- Rb2N3I (space group P4/mbm): LDA (remark: doubtful: it includes the strain energy of another functional's geometry) ΔE_f -1.00 eV per atom
- CuCNTe (space group R3m): PBEsol+D3(BJ) ΔE_f 0.49 eV per atom
- TiMoAl4 (space group Amm2): PBEsol ΔE_f -0.30 eV per atom
- Rb2Pt (space group Fm-3m): LDA ΔE_f 0.12 eV per atom
- AgLu2AsSe2 (space group I-4m2): r2SCAN+SOC ΔE_f -1.18 eV per atom
- PdCu (space group R-3m): HSE06 (remark: doubtful: it includes the strain energy of another functional's geometry) ΔE_f -0.17 eV per atom [lab value: PdCu (Pm-3m): formation enthalpy -25.3 kJ/mol]
- Sc4As3Te (space group Cmmm): PBEsol ΔE_f -1.39 eV per atom
- Sn3TeS3Se2 (space group Cm): LDA ΔE_f -0.39 eV per atom